Calculated properties

Compound, Space group, System, Method, Remark, Result, lab value
1T-ZrTe2, P-3m1, -, r2SCAN+D3(BJ)+SOC, -, calculated band gap Eg 0.00 eV, -
AuZn3, "I4/mmm, tetragonal", -, BEEF-vdW, -, volume 16.0 Å^3/atom, AuZn3 (Pm-3n): volume 15.43 Å³/atom (diffraction)
Ca2La2Zn2Al, R-3m, 2 + 2 superlattice, HISS, -, calculated band gap Eg 0.00 eV, -
orthorhombic CoGeMn, -, -, v2-sregTM, -, reflectance at 589 nm 56.22 %; n(589 nm) 3.124; extinction coefficient at 589 nm 3.396; n(193 nm) 1.822; extinction coefficient at 193 nm 2.115, -
Co4CuMnSn2, "P4/mmm, tetragonal", superlattice with a 2 + 2 repeat, HSE03, doubtful: it relaxed to a cell whose proportions differ from the given one's by over 8%, DOS within ~0.4 eV of EF 0.343 states/eV per atom; spin polarization near the Fermi level -29.13 %; highest spin moment of any atom 4.048 μ_B, -
Ba2Sr2SbBiO, Cm, 2 + 2 superlattice, r2SCAN, -, formation energy from the elements -1.76 eV/atom, -
Al2GdIn, "P4/mmm, tetragonal", -, HSE06, -, total magnetic moment per atom 1.78 Bohr magnetons per atom, -
Ba2FHI2, "P2_1/m, monoclinic", superlattice with a 2 + 2 repeat, PBEsol, -, hole effective mass (harmonic mean over directions) 1.257 mₑ, -
HNbSSe, "R3m, rhombohedral", superlattice with a 2 + 2 repeat, r2SCAN+D3(BJ), -, formation energy from the elements -0.96 eV/atom, -
SrCaIr2O6, C2/m, 2 + 2 superlattice, vdW-DF-cx, -, total magnetic moment per atom 0.05 Bohr magnetons per atom, -
Y2Co3RuGe4, P-4m2, -, MGGAC, -, DOS within ~0.4 eV of EF 0.548 states/eV per atom; spin polarization near the Fermi level 9.68 %; highest spin moment of any atom 0.757 μ_B, -
In2LiSnSr, "I4mm, tetragonal", -, PBEsol, -, DOS within ~0.4 eV of EF 0.221 states/eV per atom, -
CuMnNaSeTe, "P3m1, trigonal", superlattice with a 3 + 3 repeat, r2SCAN, -, volume 23.2 Å^3/atom, -
B2CrV, "Amm2, orthorhombic", superlattice with a 1 + 1 repeat, LDA, -, DOS within ~0.4 eV of EF 0.549 states/eV per atom, -
AsCuPZr2, "P3m1, trigonal", superlattice with a 4 + 4 repeat, PBEsol, -, DOS within ~0.4 eV of EF 0.456 states/eV per atom, -
6R-TaS2, R3m, -, r2SCAN+D3(BJ), -, DOS within ~0.4 eV of EF 0.505 states/eV per atom, -
S2Si, -, "freestanding sheet, bilayer, parallel stacking, S over S", rVV10, -, VBM depth below vacuum 6.61 eV, -
NiPd2PtSi2, "P-4m2, tetragonal", superlattice with a 1 + 1 repeat, WC, -, calculated band gap Eg 0.00 eV, -
InNb2Ta, "P2/c, monoclinic", superlattice with a 2 + 2 repeat, r2SCAN+SOC, doubtful: it includes the strain energy of another functional's geometry, formation energy from the elements 0.17 eV/atom, -
Pb3SSeSnTe2, "Cm, monoclinic", superlattice with a 1 + 1 repeat, r2SCAN+rVV10, -, calculated band gap Eg 0.79 eV, -
Ba2SnPbO6, P4/mmm, 2 + 2 superlattice, r2SCAN, -, DOS within ~0.4 eV of EF 0.238 states/eV per atom, -
CdMg4Ti2Zn, "P4/mmm, tetragonal", superlattice with a 2 + 2 repeat, HSE06, -, volume 18.8 Å^3/atom, -
B2TiV, "Pmc2_1, orthorhombic", superlattice with a 2 + 2 repeat, SCAN+rVV10, doubtful: it includes the strain energy of another functional's geometry, formation energy from the elements -0.88 eV/atom, -
CrN4WZn2, "P3m1, trigonal", superlattice with a 1 + 1 repeat, PET-OMat-S (machine-learned potential), -, bulk modulus B 208 GPa, -